First-principles data

Cs2NaMn3Sn3 [P6/mmm, #191] | r²SCAN | largest site-resolved magnetic moment 4.39 Bohr magnetons | magnetization 0.00 T | absolute DOS spin polarization at E_F 0.0 % | magnetic energy difference ΔE = E_other − E_FM (lowest-energy other order) -23 meV per magnetic atom
RuO2 [P21/m, #11], no spin | r2SCAN+rVV10 | volume per atom 11 A^3/atom; vs experiment: RuO2 (P42/mnm): volume = 10.46 Å³/atom (diffraction)
LiAuGa [Fmmm] | r²SCAN | volume per atom 17 A^3/atom
N2S3O5 [Cm] | r2SCAN+D4 | enthalpy of formation -0.6 eV per atom
Pb3BeO4 [P-3, #147] | HSE06 | magnetization M 0.0 μB/atom
tetragonal LaOCl [P4/nmm] | r²SCAN | enthalpy of formation -3.5 eV per atom; vs experiment: formation enthalpy = -1018.8 kJ/mol, or -3.5197 eV/atom (tetragonal, 298 K)
Ca3Ir8B6 [Fmmm, #69] | r²SCAN | volume per atom 14 A^3/atom
LaBiN2 [C2/c] | r²SCAN | enthalpy of formation -0.5 eV per atom
La2Cu11Ga6 [R-3m] | GGA-PBE | volume per atom 16 A^3/atom
Rb2BaCrI6 [P21, #4] | r2SCAN+rVV10 | volume per atom 42 A^3/atom
Cd2SiO4 [Fddd, #70] | GGA-PBE | enthalpy of formation -1.8 eV per atom
Li2Al2SeSCl4 [C2, #5] | HSE06 | theoretical VBM–CBM gap 5.3 eV